DFT results

Cu2SeO5 [#12]
functional: DFT-PBE
magnetic moment per atom: 0.03 Bohr magnetons per atom

HgYCsSe3 [#63]
functional: DFT-r2SCAN
calculated electronic band gap: 1.84 eV
expt.: band gap = 2.54 eV (single crystal, (001) face, single-crystal optical absorption)

RuCuAl4 [I422]
functional: DFT (LDA)
electronic DOS in a window of about ±0.2 eV centered on the Fermi energy: 0.490 states/eV per atom

palladium monosilicide [#129]
functional: DFT-PBEsol
electronic DOS in a window of about ±0.2 eV centered on the Fermi energy: 0.252 states/eV per atom
mean Fermi velocity ⟨vF⟩: 7.051 10⁵ m/s

iron orthoniobate [#22], magnesium-on-iron substitution, 1 of 6 replaced
functional: DFT-PBEsol
net μ_spin per cell: 4 μ_B
largest atomic spin magnetic moment: 3.702 μ_B

wurtzite InAs [P63mc], (11-20) surface, 8.5 Å film
functional: DFT (LDA)
average nearest-neighbor distance: 2.581 Å
film thickness (nucleus to nucleus): 6.853 Å
closest atom–atom distance: 2.565 Å

alpha-SnSe [Pnma], sheet, 4 layers
functional: rev-vdW-DF2
E_vac − E_VBM: 4.54 eV
expt.: SnSe (orthorhombic (GeS-type, Pnma)): ionisation energy = 4.92 eV ((100) face, XPS secondary cut-off)

NiPtSi [#156]
functional: PET-OMat-S (machine-learned potential)
single-crystal elastic constant C44: 59.37 GPa

Al2TeSe, nanosheet
functional: DFT (LDA)
remark: doubtful
conduction band minimum below the vacuum level: 3.65 eV

tungsten diphosphide [#36], (010)-oriented surface, 11.1 Å thick film
functional: revPBE
vacuum work function: 4.72 eV

Hf4C3N [#221]
functional: DFT-PBE
density: 12.78 g/cm^3
average nearest-neighbor distance: 2.315 Å
unit-cell parameter a: 4.631 Å
mean nearest-neighbour (NN) distance of nitrogen for a coordination number of 6: 2.315 Å
mean nearest-neighbour (NN) distance of carbon for a coordination number of 6: 2.315 Å

ZnMgSe2 [#166], neutral interstitial selenium, supercell of 28 atoms
functional: DFT-r2SCAN
maximum host-atom displacement Δr_max: 1.079 Å

InN [F-43m], (110) surface, 8.9 Å film
functional: DFT-PBE
conduction band minimum below the vacuum level: 4.76 eV
expt.: InN (P63mc): electron affinity = 5.7 eV

BiBaNa [#189], (10-10)-oriented surface, 14.8 Å thick film
functional: DFT-PBEsol
conduction band minimum below the vacuum level: 2.38 eV

CdAl2S2O2 [Imma]
functional: WC
remark: doubtful: it includes the strain energy of another functional's geometry
E_mix (ref. CdAl2O4 and CdAl2S4, both Fd-3m): 189.6 meV/atom

PbSbS2Br [C2/m], P substituting for S (4-fold site), 1 in 12
functional: r2SCAN+rVV10
calculated largest Eg near the Fermi energy: 0.994 eV
calculated energy gap between occupied and unoccupied states: 0.000 eV

hexagonal-diamond Ge [P63/mmc], (10-10) surface, 10.4 Å film, hydrogen-capped
functional: DFT (LDA)
E_vac − E_VBM: 3.85 eV

Rh5Ir, thin (100)-oriented layer, ~13 Å thick ({111} of the parent cubic lattice), outermost Rh replaced by Pt
functional: DFT-PBEsol
remark: doubtful
electronic DOS in a window of about ±0.2 eV centered on the Fermi energy: 1.375 states/eV per atom

NiCu [#123], (110)-oriented surface, 3.5 Å thick film
functional: DFT-PBEsol
vacuum work function: 4.96 eV

HgMg2SeTe2 [#119], neutral magnesium-on-mercury antisite defect, +2.4% biaxial strain in the (001) plane of the ordered structure, 30-atom supercell, referenced to the pure elements
functional: DFT-PBEsol
formation energy: -1.39 eV

PAsO4 [#62]
functional: r2SCAN+D3(BJ)
unit-cell parameter a: 8.334 Å
b lattice parameter: 5.033 Å
c: 7.154 Å
expt.: a = 8.431, b = 5.023, c = 7.204 Å (diffraction, on the paper's own axes)

Al10MoW [#149], zinc-on-aluminum substitution (site 4 of 5), 1 of 30 replaced
functional: DFT-PBE
electronic DOS in a window of about ±0.4 eV centered on the Fermi energy: 0.215 states/eV per atom

Na3S2O [#143]
functional: MACE-MPA-0+D3(BJ) (machine-learned potential)
remark: doubtful: the cell is unstable against strain in DFT
bulk modulus B0: 40 GPa

GeSi2 [#8], neutral silicon vacancy (site 8 of 8), supercell of 36 atoms
functional: HSE03
calculated energy gap between occupied and unoccupied states: 0.041 eV